When Ag2Cu2O3 (I41/amd) is measured, the optical gap is 2.2 eV (direct, RF magnetron sputtered film). Calculations on tetragonal Ag<sub>2</sub>Cu<sub>2</sub>O<sub>3</sub> (No. 141) with DFT-HSE06 yield a computed E<sub>gap</sub> of 2.31 eV.

Calculations on orthorhombic ZnMn<sub>2</sub>SiS<sub>5</sub> (No. 20) with r2SCAN+rVV10 yield a maximum local magnetic moment of 4.16 μ_B, a saturation magnetic polarisation J<sub>s</sub> of 0.00 T and an energetic preference for ferromagnetism over the lowest-lying alternative ordering of -91 meV per magnetic atom.

With DFT-r2SCAN, we obtain for tetragonal LaCo<sub>2</sub>C<sub>2</sub> (No. 127) a mean atomic volume of 14.9 Å^3/atom.

Measurements on BAs (F-43m) find a bulk modulus of 148 GPa (zinc blende). Calculations on cubic BAs (F-43m) with r2SCAN+rVV10 yield a B<sub>0</sub> of 143 GPa.

Calculations on 3R-ZrCl2 (R3m) with DFT-r2SCAN yield a B<sub>0</sub> of 27 GPa.

Calculations on the (001) surface of B14Se5 (Cmcm) with r2SCAN+rVV10 yield a workfunction of 5.84 eV.

With DFT-r2SCAN, we obtain for orthorhombic Nb<sub>2</sub>Ge (No. 62) (no spin) a mean atomic volume of 17.1 Å^3/atom.

With DFT-r2SCAN, we obtain for hexagonal Ti<sub>3</sub>N (No. 180) a relative surplus of electronic states immediately below the Fermi energy over those immediately above of 33 % and a DOS on the side of E<sub>F</sub> with fewer states of 0.36 per eV per atom.

Calculations on the monoclinic MnSi (10-1) surface (No. 14) with DFT-r2SCAN yield a workfunction of 4.51 eV.

Calculations on hexagonal SrGe<sub>2</sub> (No. 194) with DFT-HSE06 yield a computed E<sub>gap</sub> of 0.00 eV.

With DFT-r2SCAN, we obtain for VNi9In2 (P4/mmm) a density of 9.28 g/cc, an energy relative to the most stable decomposition products of 77 meV per atom, an atomisation energy per atom of 4.35 eV/atom and a total density of states (TDOS) at E<sub>F</sub> of 1.00 per eV per atom.

With DFT-r2SCAN, we obtain for the (10-11) surface of Sc2Fe9Ga4Si2 (R-3m) a γ<sub>surf</sub> of 1.95 J/m2.

Calculations on tetragonal HfFeGaH (No. 129) with DFT-PBEsol yield a net magnetic moment μ of 0.51 Bohr magnetons per atom.

Calculations on trigonal AuIn<sub>2</sub>GaO<sub>5</sub> (No. 164) with DFT-r2SCAN yield a net magnetic moment μ of 0.00 Bohr magnetons per atom.

Calculations on orthorhombic CaNiIn<sub>2</sub>O<sub>5</sub> (No. 63) with r2SCAN+U yield a mean atomic volume of 11.9 Å^3/atom.

Calculations on Ba4Ni2O7 (C2/m) with DFT-r2SCAN yield a shear modulus of 44 GPa and a Young's modulus of 115 GPa.

Calculations on triclinic BaLa<sub>3</sub>Y<sub>2</sub>ScHfO<sub>12</sub> (No. 1) with DFT-r2SCAN yield a net magnetic moment μ of 0.00 Bohr magnetons per atom.

With PBEsol+DMFT at 600 K with a fixed double counting, paramagnetic, we obtain for tetragonal Nb<sub>4</sub>CrC<sub>4</sub> (No. 87) (double counting: fixed, bands: pbesol, kelvin: 600) a computed paramagnetic-phase band gap from dynamical mean-field theory of 0.0 eV, a maximum persistent local magnetic moment along one axis in the paramagnetic state (DMFT) of 2.26 μ_B and a highest DMFT-calculated instantaneous local moment along the quantization axis of 2.86 μ_B.

With DFT-r2SCAN, we obtain for Li5Ni3N3 (P-62m) a net magnetic moment μ of 0.00 Bohr magnetons per atom.

With r2SCAN+rVV10, we obtain for hexagonal Mg<sub>3</sub>O<sub>2</sub>Se (No. 193) a formation enthalpy of -2.16 eV/atom.

Calculations on tetragonal Fe<sub>2</sub>AlB<sub>2</sub> (No. 127) with DFT-r2SCAN yield an energy of the lowest non-altermagnetic order relative to the lowest altermagnetic order of -218.2 meV per magnetic atom.

Experiment gives YVO4 (I41/amd) a band gap of 3.7 eV (phosphor host, Eu activated). With G0W0 with the Bethe-Salpeter equation (from r2SCAN), we obtain for scheelite-type YVO<sub>4</sub> a computed optical gap E<sub>opt</sub> from G_0W_0 plus the Bethe-Salpeter equation of 3.62 eV, a lowest direct exciton energy (G0W0+BSE) of 3.62 eV and a computed exciton binding energy included in the optical gap of 1.18 eV.

With r2SCAN+rVV10, we obtain for tetragonal Ni<sub>4</sub>Pd (No. 87) a shear modulus of 89 GPa and a Young's modulus of 236 GPa.

Calculations on BaY2SnSe6 (Ima2) with DFT-r2SCAN yield a net magnetic moment μ of 0.00 Bohr magnetons per atom.

With DFT-r2SCAN, we obtain for tetragonal Mg<sub>2</sub>Ta<sub>7</sub>V<sub>2</sub>Be<sub>32</sub>C<sub>26</sub> (No. 123) a maximum local magnetic moment of 0.90 μ_B, a saturation magnetic polarisation J<sub>s</sub> of 0.00 T, a spin polarization ratio at the Fermi energy (absolute value) of 0.00 % and an energetic preference for ferromagnetism over the lowest-lying alternative ordering of -34 meV per magnetic atom.

Calculations on monoclinic Sr<sub>3</sub>CuNbN<sub>4</sub> (No. 14) (no spin) with DFT-r2SCAN yield a density of 4.96 g/cc and an atomisation energy per atom of 4.91 eV/atom.

Calculations on monoclinic BiSc<sub>3</sub>Te<sub>6</sub> (No. 8) with r2SCAN+rVV10 yield a mean atomic volume of 31.8 Å^3/atom.

Calculations on Be2SiON2 (Cmc21) with DFT-r2SCAN yield a net magnetic moment μ of 0.00 Bohr magnetons per atom.

When Ni2SiO4 (olivine, Pnma) is measured, the formation enthalpy is -1405.2 kJ/mol (298.15 K). Calculations on orthorhombic Ni<sub>2</sub>SiO<sub>4</sub> (No. 74) with r2SCAN+U yield a formation enthalpy of -2.05 eV/atom.

Calculations on Mn3Fe9O16 (P2) with DFT-HSE06 yield a formation enthalpy of -1.80 eV/atom.

With DFT-r2SCAN, we obtain for trigonal Ba(IO<sub>3</sub>)<sub>2</sub> (No. 147) a shear modulus of 16 GPa and a Young's modulus of 40 GPa.

Calculations on tetragonal Sr<sub>4</sub>ScHO<sub>5</sub> (No. 82) with DFT-r2SCAN yield a formation enthalpy of -2.84 eV/atom.